Calculated properties

Experiment gives unstrained GeO2 (rutile, P42/mnm) a band gap of 4.68 eV (10 K, optical absorption). PBE0@PBE gives rutile germanium dioxide (P4₂/mnm) (-2.4% uniaxial deformation along [001]) a calculated bandgap energy of 4.46 eV.
r2SCAN gives eta-Hf₃N₂ (R3̄m) (biaxial ε∥ = +1%, (0001) plane) a lattice strain perpendicular to the (0001) planes of -0.582 %.
Experiment gives unstrained MoO3 (Pnma) a volume of 12.68 Å³/atom (diffraction). rev-vdW-DF2 gives ε-molybdenum trioxide (-0.5% uniaxial deformation along [010]) an average volume per atom of 12.8 Å3/atom.
revPBE predicts that tetragonal scandium tantalate (P4̄m2) (remark: doubtful: it includes the strain energy of another functional's geometry) has a formation enthalpy of -2.83 eV per atom.
r2SCAN gives tetragonal Sc₂TaNbO₈ (I4̄) (biaxial ε∥ = -2%, (001) plane) a conduction-band effective mass of 2.72 m₀.
PBEsol predicts that trigonal Li₂BaMgP₂O₈ (P3̄m1) (remark: doubtful) has a mh* (harmonic average over directions) of 2.330 m₀.
PBE gives monoclinic PtIr₂NiSi₄ (Pm) a formation enthalpy of -0.66 eV per atom.
PBEsol predicts that tetragonal LaScIn₆ (P4/mmm) (remark: doubtful) has a density of states within about 0.2 eV of the Fermi energy of 0.472 states/eV per atom.
r2SCAN+rVV10 predicts that Sn2SSe (Amm2) has a conduction-band effective mass of 0.22 m₀.
r2SCAN predicts that hexagonal FeBC (P6̄m2) has a net magnetization of 0.95 Bohr magnetons per atom.
PET-OMat-S+D3(BJ) (machine-learned potential) gives Sr2HfZrO6 (P4/mmm) (at 5 GPa) an average volume per atom of 13.7 Å3/atom.
PBE gives SnC (P63mc) a theoretical density of 6.601 g cm⁻³, an average nearest-neighbor distance of 2.201 Å, a lattice parameter a of 3.595 Å, a cell length c of 17.63 Å and a mean distance d_avg of the 4 nearest atoms from the Sn site of 2.202 Å.
PBE gives a 2D sheet of Hg₂Ga₂SSe₃ (same cell size and shape as In₂Ga₂SSe₃) an average nearest-neighbor distance of 2.534 Å, a z_max − z_min of the atomic positions of 5.230 Å and a mean distance d_avg of the 4 nearest atoms from the Hg site of 2.585 Å.
PBE+D3(BJ) gives monoclinic AuGaSSe (Cm) (biaxial ε∥ = -0.5%, (001) plane) an average volume per atom of 21.3 Å3/atom.
rSCAN predicts that SnGeSi2O8 (Pmmm) (+2.4% uniaxial strain along [010]) has a conduction-band effective mass of 0.32 m₀.
PBE predicts that cubic TiNiSi (F4̄3m) (remark: without LO-TO splitting) has a top zone-centre optical mode of 328 cm^-1.
PBEsol gives a 2D sheet of Mo₂Te₃S (biaxial strain ε∥ = +4.8%) (remark: doubtful) an E_vac − E_CBM of 4.18 eV.
PBEsol predicts that monoclinic LiAgP₂S₆ (C2) (-1.5% (010) biaxial strain, out-of-plane dimension fixed) has an average nearest-neighbor distance of 2.142 Å, a shortest Ag–neighbor distance in the first coordination shell of 2.579 Å and a longest Ag–X distance (X = first-shell neighbor) of 2.581 Å.
LDA gives rhombohedral Zr₅Al₂C₃ (R3̄m) (biaxial ε∥ = -1%, (0001) plane) a density of states within about 0.2 eV of the Fermi energy of 0.291 states/eV per atom.
PBEsol predicts that orthorhombic W₄Mo₃ (Fmm2) (+1% uniaxial deformation along [010]) has an average volume per atom of 15.6 Å3/atom.
LDA gives orthorhombic ZrAlB₄ (Pmmm) an average volume per atom of 9.1 Å3/atom.
LDA predicts that monoclinic SnGe₁₃ (Cm) (biaxial ε∥ = -1%, (010) plane) has a strain-induced change in total energy of 2.342 meV atom⁻¹ and a mean in-plane normal stress in the tension-positive convention of -1.692 GPa.
SevenNet-l3i5+D3(BJ) (machine-learned potential) gives monoclinic W₃MoS₄Se₄ (Cm) (biaxial ε∥ = -1.6%, (100) plane) a strain-induced change in total energy of 6.950 meV atom⁻¹ and a mean in-plane normal stress in the tension-positive convention of -3.812 GPa.
LDA predicts that hexagonal HfSeTe (P6̄m2) (biaxial ε∥ = -0.5%, (0001) plane) (remark: doubtful) has a density of states within about 0.2 eV of the Fermi energy of 0.368 states/eV per atom.
r2SCAN predicts that orthorhombic HfVO₄ (Cmmm) (biaxial ε∥ = +3%, (001) plane) has a net magnetization of 0.17 Bohr magnetons per atom.
r2SCAN gives tetragonal HfNb₄N₅ (I4/mmm) a density of states within about 0.2 eV of the Fermi energy of 0.351 states/eV per atom.
Measurements on LaCl3 (P63/m) find a = 7.48, c = 4.38 Å (Y(OH)3 type) and a density of 3.86 g/cm³ (single crystal). PBE gives hexagonal lanthanum chloride a lattice parameter a of 7.592 Å, a cell length c of 4.372 Å, a theoretical density of 3.732 g cm⁻³, an average nearest-neighbor distance of 2.957 Å, a shortest Cl–neighbor distance in the first coordination shell of 2.957 Å and a longest Cl–X distance (X = first-shell neighbor) of 3.477 Å.
PBEsol predicts that orthorhombic MgAg₂ (Cmcm) has a longest Mg–X distance (X = first-shell neighbor) of 3.086 Å.
PBE gives rhombohedral InGa₄P₂Bi₃ (R3m) (remark: doubtful: it includes the strain energy of another functional's geometry) a formation enthalpy of -0.04 eV per atom.
Measurements on unstrained WO3 (P21/c) find an electron mass of 0.9 m_e (298 K, approximate value). PBEsol gives cubic tungsten trioxide (Pm3̄m) (biaxial ε∥ = -0.75%, (110) plane) (remark: doubtful) a conduction-band effective mass of 0.23 m₀.
PBE gives hexagonal close-packed thallium (biaxial ε∥ = -0.5%, (0001) plane) (remark: doubtful: the k-mesh, or the interpolation on it, may be too coarse) a minimum optical phonon frequency ω_min at the Γ point (imaginary modes negative) of 30.24 cm^-1.
EAM (force field) gives monoclinic Ag₂CuAl (C2/c) a bulk modulus B of 122 GPa.